We ran B1WC on BaSrLaFeO6 (F-43m) (remark: not the ground state; doubtful: it includes the strain energy of another functional's geometry) and found that its energy of mixing ΔE_mix (reference states: Ba2LaFeO6 and Sr2LaFeO6, both in space group Fm-3m) is 1.827 meV/atom.

We ran DFT-PBEsol on the (110) face of AuMg2Rh (No. 225) (film thickness 8.9 Å) and found that its surface energy γ is 1.26 J/m2.

When neutral antisite Ru on the Ag sublattice (Ru_{Ag}) in AgMoNb2Ru4 (No. 123) (cell size N_atoms = 32) is calculated with DFT-r2SCAN, the maximum displacement of a host atom from its unrelaxed position is 0.225 Å.

We ran optB86b-vdW on the (100) face of AuRh2Zr2 (No. 127) (film thickness 11.0 Å) and found that its theoretical electronic band gap is 0.00 eV.

We ran r2SCAN50 on the neutral Mn vacancy (V_{Mn}) in Br2Mn (No. 186) (cell size N_atoms = 24) and found that its theoretical largest gap near EF is 4.676 eV, its theoretical HOMO-LUMO energy gap ΔEHL is 0.000 eV, its net spin magnetization integrated over the cell is 33 Bohr magnetons and its max. atomic spin moment ms is 4.656 Bohr magnetons. Experiment gives Br2Mn (P-3m1) a band gap of 5.1 eV (film, 2 layers, 1.7 K, scanning tunnelling spectroscopy).

When the (100) face of InMg3Pd (No. 12) (film thickness 10.2 Å) is calculated with DFT-PBEsol, the surface energy γ is 0.76 J/m2.

When the (001) face of AuI4K5 (No. 139) (film thickness 17.3 Å) is calculated with DFT (LDA), the CBM depth below vacuum is 2.39 eV.

We ran PET-OMAD-S (machine-learned potential) on the neutral C vacancy (V_{C}) (next to 4 Nb and 2 Ta) in C4Nb2TaTi (No. 123) (vs. pure elements, 32 atoms/cell) and found that its E_form is 0.36 eV.

We ran PBEsol+DMFT on Ag substituting for Mg (next to 3 In, 3 Ir, 4 Mg and 1 Ni) in Mg4IrNiIn2 (P-6m2) (1 in 16) and found that its maximum dynamically screened moment of a d shell in the paramagnetic state is 0.047 Bohr magnetons and its maximum equal-time d-shell moment is 0.904 Bohr magnetons.

We ran DFT-PBEsol on an As dopant on a Si site (As_{Si}) (next to 4 Mo, 1 Si and 4 Ti) in Mo3Si4Ti2 (No. 14) (1 in every 16 substituted) and found that its D(E) averaged from about 0.4 eV below to about 0.4 eV above EF is 0.722 states/eV per atom.

We ran B3LYP on neutral antisite vanadium on the Te sublattice (site 1 of 4) in Mo3Te8V (No. 187) (cell size N_atoms = 36) (remark: doubtful: the moment doesn't fit the electron count, so bands are partly filled on this k-mesh) and found that its theoretical largest gap near EF is 0.349 eV, its theoretical HOMO-LUMO energy gap ΔEHL is 0.000 eV, its net spin magnetization integrated over the cell is 3 Bohr magnetons and its max. atomic spin moment ms is 1.352 Bohr magnetons.

We ran BEEF-vdW on Sc2Al3SiGe (Cm) and found that its volume is 17.4 Å^3/atom.

We ran PET-MAD-S 1.6 (machine-learned potential) on Bi substituting for Nb in Sc3NbO (R-3m) (1 in 7) and found that its energy of substitution is -3.17 eV.

We ran DFT-PBEsol on the (100) surface of KCaAs (P4/nmm) (10.1 Å film) and found that its surface energy γ is 0.49 J/m2.

When Ca3O12Sn4Sr (No. 6) is calculated with DFT-HSE06, the theoretical largest gap near EF is 4.025 eV and the theoretical HOMO-LUMO energy gap ΔEHL is 4.025 eV.

We ran PET-OMat-S (machine-learned potential) on an As dopant on a Ge site (As_{Ge}) in AlGeTa4 (No. 97) (1 in every 4 substituted) and found that its energy of substitution is -0.17 eV.

When the neutral Al vacancy (V_{Al}) in Al2CoTa (No. 123) (vs. pure elements, 32 atoms/cell) is calculated with MACE-MPA-0 (machine-learned potential), the E_form is 3.02 eV.

When a (11-20)-oriented slab of AlCoRh2 (t ≈ 8 Å, outermost Al atoms replaced with Ni) is calculated with DFT-HSE06, the D(E) averaged from about 0.2 eV below to about 0.2 eV above EF is 0.320 states/eV per atom, the near-EF spin polarization is -15.08 % and the max. atomic spin moment ms is 2.154 Bohr magnetons.

We ran PET-OMat-S (machine-learned potential) on In5Ir (No. 140) and found that its volume is 23.2 Å^3/atom.

We ran PET-MAD-S 1.6 (machine-learned potential) on HgSnSr (No. 186) and found that its ΔEf is -0.64 eV per atom.

We ran MACE-MPA-0 (machine-learned potential) on MnFe3Te4 (P-43m) (remark: not the ground state) and found that its ν_VRH is 0.047, its longitudinal wave velocity of the polycrystalline aggregate is 2.216 km s⁻¹, its transverse sound velocity vt of the polycrystalline aggregate is 1.528 km s⁻¹ and its Debye temperature ΘD from the average sound velocity is 170.2 K.

When CGaTi2 (No. 160) is calculated with optPBE-vdW, the D(E) averaged from about 0.4 eV below to about 0.4 eV above EF is 0.438 states/eV per atom.

When a sheet of AgBSe2 (P-1) (2 layers) is calculated with HSE06+D3, the conduction-band effective mass is 0.46 m0.

We ran DFT-r2SCAN on the neutral P vacancy (V_{P}) (site 5 of 5) in AlAs2Ga6P5 (No. 8) (cell size N_atoms = 42) and found that its net spin magnetization integrated over the cell is 1 Bohr magnetons and its max. atomic spin moment ms is 0.159 Bohr magnetons.

We ran HSE06+D3 on H6Na2O6Pt (No. 147) and found that its unit cell dimension a is 5.780 Å, its lattice parameter c is 4.542 Å, its ρ_calc is 4.336 g/cm3, its ⟨dNN⟩ is 1.222 Å and its mean layer spacing is 4.542 Å. When H6Na2O6Pt (P-3) is measured, a = 5.831, c = 4.755 Å (diffraction).

When the (010) face of CoFe3Mn (No. 65) (film thickness 9.9 Å) is calculated with MEAM (force field), the surface energy γ is 2.33 J/m2.

We ran DFT-r2SCAN on a Ga dopant on a Ge site (Ga_{Ge}) (next to 3 Ge, 5 Mo and 2 Si) in Ge4Mo3Si2 (No. 12) (1 in every 12 substituted) and found that its unit cell dimension a is 8.724 Å, its unit-cell edge length b is 3.272 Å, its lattice parameter c is 9.846 Å, its average bond length at the dopant site (10 nearest neighbors) is 2.701 Å and its relative change in volume per atom is 0.005 %.

We ran DFT-PBEsol on AsPdRh (No. 129) and found that its ΔEf is -0.46 eV per atom.

We ran PET-OMat-S (machine-learned potential) on MgY2Sc (P4mm) and found that its arithmetic mean of the Voigt and Reuss shear moduli is 19.35 GPa, its aggregate Young's modulus Y (VRH) is 49.84 GPa, its elastic tensor component C11 is 60.28 GPa, its elastic tensor component C12 is 24.35 GPa, its elastic tensor component C13 is 35.04 GPa and its elastic tensor component C33 is 44.34 GPa.

We ran DFT-HSE06 on In7P2Sb5 (No. 8) and found that its theoretical HOMO-LUMO energy gap ΔEHL is 0.017 eV.

We ran DFT-HSE06 on AsSSn4Te2 (No. 10) and found that its D(E) averaged from about 0.4 eV below to about 0.4 eV above EF is 0.329 states/eV per atom.

When the (010) surface of Cs2NiPo2 (Immm) (12.6 Å film) is calculated with DFT-PBEsol, the WF is 3.34 eV.